Simulation summary

Calculations on Al$_2$MnTa (P4mm, #99) with r2SCAN meta-GGA yield a total magnetic moment per atom of 0.0 μB/atom.

With r2SCAN+U shifted to the HSE06 gap, we obtain for CaBiCoO5 (P21/c) a calculated optical absorption onset relative to E$_g$ of 0.28 eV, a photon energy at which the direct absorption coefficient reaches 10 μm⁻¹ of 3.01 eV, a coefficient of direct absorption for 589 nm light of 0.00 per μm and an ideal PCE at 0.5 μm absorber thickness (direct transitions only) of 7.5 %.

Calculations on Rh$_4$La$_2$GeP$_3$ (P$\bar{4}$m2, #115) with r2SCAN meta-GGA yield a total magnetic moment per atom of 0.1 μB/atom.

Calculations on Sr3AcMn2O8 (Amm2) with r2SCAN+U yield a degree of transport spin polarisation of 100 %.

With r2SCAN+rVV10, we obtain for orpiment (As$_2$S$_3$) a rigidity modulus of 13.9 GPa, a tensile modulus of 34.2 GPa, a Poisson ratio (ν) of 0.23, a ρ of 3.46 g/cm3, a bulk modulus (K) of 15.2 GPa and a universal anisotropy index A^U of 4.1. Measurements on As2S3 (P21/c) find a density of 3.43 g/cm³ (orpiment, 298 K) and a bulk modulus of 13.3 GPa (monoclinic alpha (orpiment), 300 K, high-pressure powder XRD). Measurements on As2S3 (amorphous) find a shear modulus of 6 GPa and a Young's modulus of 15.9 GPa (298 K). Measurements on As2S3 (amorphous, glass) find a Poisson's ratio of 0.296.

With r2SCAN meta-GGA, we obtain for Al$_2$ZnCuPt$_4$ (R$\bar{3}$m, #166) a calculated E$_g$ (with SOC) of 0.00 eV.

Calculations on Ru$_2$FeScC (P4/mmm, #123) with r2SCAN meta-GGA yield a V$_{zz}$(Sc) of -1.53 ×10²¹ V/m², a η of the EFG at Sc of 0.00, an absolute value of eQV_zz/h at the scandium nucleus of 8.11 MHz, a highest nuclear quadrupole resonance frequency of scandium of 1.74 MHz, a V$_{zz}$(Fe) of -13.5 ×10²¹ V/m² and a η of the EFG at Fe of 0.00.

With r2SCAN meta-GGA, we obtain for FeSc$_6$P$_2$ (Pmc2$_1$, #26) a density of states at the Fermi energy of 0.58 per eV per atom.

With r2SCAN+rVV10, we obtain for BiMg$_2$Na$_2$As (P4mm, #99) an ab-plane hole mass of 0.30 mₑ and a hole eff. mass (c direction) of 3.9 mₑ.

With r2SCAN meta-GGA, we obtain for Y3MnAl3Si2 (P-62m) a V$_{zz}$(Al) of -1.80 ×10²¹ V/m², a η of the EFG at Al of 0.35, an absolute value of eQV_zz/h at the aluminum nucleus of 6.40 MHz, a highest nuclear quadrupole resonance frequency of aluminum of 1.87 MHz, a V$_{zz}$(Si) of -3.31 ×10²¹ V/m² and a η of the EFG at Si of 0.00.

With r2SCAN meta-GGA, we obtain for Ga$_5$Rh$_3$Ca$_2$ (Ibam, #72) an unscreened free-carrier plasma energy ħω_p of 2.59 eV, a lowest of the three principal unscreened plasma energies of 2.39 eV, a lowest plasmon energy ħω_pl of 14.09 eV, a plasmonic FOM (−Re ε/Im ε) at 633 nm of 0.21, a solar-weighted absorptance of an optically thick sample of 44 % and a luminous transmittance T$_{lum}$ for a 10 nm thin film of 30 %.

With r2SCAN meta-GGA, we obtain for Bi2ScGaO6 (P21/c) a distance between the nearest gallium and oxygen atoms of 2.00 Å, a distance between the nearest scandium and oxygen atoms of 2.11 Å and a distance between the nearest bismuth and oxygen atoms of 2.27 Å.

Calculations on IrBiSr$_2$O$_6$ (R$\bar{3}$, #148) with r2SCAN meta-GGA yield a 6s orbital population per Bi atom (occupied states) of 1.7, an occupied Bi 6s band centre relative to the VBM of -8.99 eV, a 6p orbital population per Bi atom (occupied states) of 1.3, an occupied Bi 6p band centre relative to the VBM of -5.28 eV, a 5d orbital population per Ir atom (occupied states) of 6.4 and an occupied Ir 5d band centre relative to the VBM of -4.42 eV.

With r2SCAN meta-GGA, we obtain for InWNb$_{14}$ (P4/mmm, #123) a rigidity modulus of 33.3 GPa, a tensile modulus of 94.0 GPa, a Poisson ratio (ν) of 0.41, a ρ of 9.18 g/cm3, a bulk modulus (K) of 176 GPa and a universal anisotropy index A^U of 1.3.

Calculations on IrSr$_2$Si (Amm2, #38) with r2SCAN meta-GGA yield an average volume per atom of 28 Å3/atom.

Calculations on SnMg$_2$Rb$_3$Br$_9$ (P$\bar{3}$m1, #164) with r2SCAN+rVV10 yield a calculated E$_{gap}$ of 2.8 eV.